Calculated properties

chalcopyrite magnesium silicon phosphide by HSE06 => calculated E_g 2.00 eV; vs measured: band gap = 2.34 eV (chalcopyrite, UV-vis-NIR transmittance)
tetragonal Ag2LiNbS4 (space group P-42m, tetragonal) by PBE0 => mean atomic volume 28.2 Å³/atom